Computed values

Compound & Symmetry & Case & Functional & Density of states within about 0.2 eV of the Fermi level [states/eV per atom] & Mean Fermi velocity [10⁵ m/s] & Drude plasma energy (mean over directions) [eV] & Drude plasma energy (in the basal plane) [eV] & Drude plasma energy (along c) [eV] & Resistivity times mean free path, ρλ (mean over directions) [10⁻¹⁶ Ω m²] & observed \\
\hline
Ta & Im-3m & +0.5% biaxial strain in the (001) plane & PBE & 1.359 & 5.836 & 8.678 & 8.635 & 8.763 & 4.316 & unstrained Ta (Im-3m): plasma energy = 6.2 eV, plasma energy = 7.2 eV (295 K, Drude fit) \\